Computed values

NbSe2 (space group P63/mmc)
functional: r²SCAN+D3(BJ)
N(E) within ~0.4 eV of EF: 0.599 states/eV per atom

Ti2Pd3NiGe3 (space group Amm2), +3% biaxial strain in the (001) plane
functional: LAK
N(E) within ~0.2 eV of EF: 0.874 states/eV per atom

TeSe3O8 (space group No. 6), -1% strain applied along the [010] axis
functional: rev-vdW-DF2
median optical transition energy E_med: 6.115 eV
energy difference ΔE with respect to the unstrained lattice: 0.641 meV atom⁻¹
uniaxial tensile stress (negative in compression): -1.188 GPa

V3Co2Al (space group No. 227)
functional: DFT-PBE
net magnetization: 0.22 μB/atom

HfTa3V4 (space group P4/mmm)
functional: SG4
N(E) within ~0.2 eV of EF: 1.798 states/eV per atom

ordered Mg0.625Zn0.375S (space group No. 6)
functional: DFT-r2SCAN
calculated minimum direct band gap: 3.404 eV

Sr2HfMoO6 (space group No. 225), with the lattice vectors of Ba2HfMoO6
functional: rMS-RPBEl
remark: doubtful: the cells may be in different spin or electronic states, so their differences needn't come from the stated change
net magnetization: 0.20 μB/atom

C16H12N8Se2 (space group P-1), at 1.5 GPa
functional: rVV10
remark: doubtful
direction-averaged hole mass mh (harmonic mean): 2.710 m_0

L10 iron platinum, under +1.5% shear between [110] and [001]
functional: DFT (LDA)
net magnetization: 1.54 μB/atom
observed: unstrained FePt (P4/mmm): net moment = 1.7 μB/atom

SrScAg2Ga2 (space group No. 164)
functional: DFT-PBEsol
N(E) within ~0.2 eV of EF: 0.504 states/eV per atom

HfZnMn (space group No. 107)
functional: DFT (LDA)
net magnetization: 0.00 μB/atom

Ta2MoPt (space group No. 123)
functional: DFT-PBEsol
frequency of the lowest Γ-point optical mode (negative values denote imaginary frequencies): 108.8 cm^-1

Ta3Mo5 (space group Imm2), +2% biaxial strain in the (100) plane, other dimensions held
functional: PET-OMat-S (machine-learned potential)
energy difference ΔE with respect to the unstrained lattice: 21.05 meV atom⁻¹
mean in-plane stress σ∥ (positive = tensile): 9.711 GPa

MnB4 (space group Pnnm), +0.75% uniaxial strain along [001]
functional: DFT-PBEsol
net magnetization: 0.11 μB/atom

C7H13Cl2N (space group No. 19), pressure: 1 GPa
functional: HISS
calculated band-gap energy: 7.24 eV

Li3PtPd8 (space group No. 166)
functional: DFT-HSE06
atomic volume: 16.9 A^3/atom

Zr2TiV6Mn3 (space group Immm), +1% uniaxial strain along [001]
functional: r²SCAN+rVV10
N(E) within ~0.4 eV of EF: 1.008 states/eV per atom

CaSn2S3 (space group No. 164)
functional: WC
frequency of the lowest Γ-point optical mode (negative values denote imaginary frequencies): 66.37 cm^-1

wurtzite zinc telluride (space group No. 186)
functional: DFT-PBEsol
atomic volume: 28.0 A^3/atom
observed: volume = 27.59 Å³/atom (diffraction)

ordered ZnSe0.2Te0.8 (space group No. 82)
functional: DFT (LDA)
formation energy from the elements: -0.45 eV/atom

aluminium selenide (Al2Se3) (space group No. 109)
functional: DFT-PBEsol
atomic volume: 27.2 A^3/atom
observed: Al2Se3 (Cc): volume = 24.63 Å³/atom (diffraction)

CuCo2Sn2 (space group Pmma), +1.6% biaxial strain in the (100) plane, other dimensions held
functional: DFT-r2SCAN
net magnetization: 0.37 μB/atom

Hf4MnPd3 (space group P4/mmm)
functional: DFT-r2SCAN
B0: 164 GPa

C6H4N2Se (space group No. 14)
functional: DD-RSH-CAM
calculated band-gap energy: 5.89 eV

Fe5Ge (space group P-3m1)
functional: DFT-r2SCAN
N(E) within ~0.2 eV of EF: 0.642 states/eV per atom
spin polarisation in the vicinity of the Fermi level: -40.34 %
maximum site-projected spin moment: 2.614 Bohr magnetons

La2TaNbO8 (space group No. 5), biaxial ε∥ = -1.6%, (100) plane
functional: evGW0@r²SCAN
calculated minimum direct band gap: 6.033 eV

Ta3NbW2Ag2 (space group No. 25)
functional: HSE12s
N(E) within ~0.2 eV of EF: 0.700 states/eV per atom

Nb3Au5 (space group P4/mmm)
functional: SevenNet-0 (machine-learned potential)
frequency of the lowest Γ-point optical mode (negative values denote imaginary frequencies): 42.47 cm^-1

Pt2Ti3Si4 (space group No. 156)
functional: AM05
remark: doubtful: it includes the strain energy of another functional's geometry
formation energy from the elements: -0.49 eV/atom

ordered Mg0.875Zn0.125O (space group No. 166)
functional: mBJ
direction-averaged hole mass mh (harmonic mean): 1.960 m_0

PbGe2Si5 (space group No. 25), -1.2% strain applied along the [001] axis
functional: DFT-PBEsol
atomic volume: 22.6 A^3/atom

PrBiSe3 (space group No. 63)
functional: PET-OMat-S (machine-learned potential)
atomic volume: 28.8 A^3/atom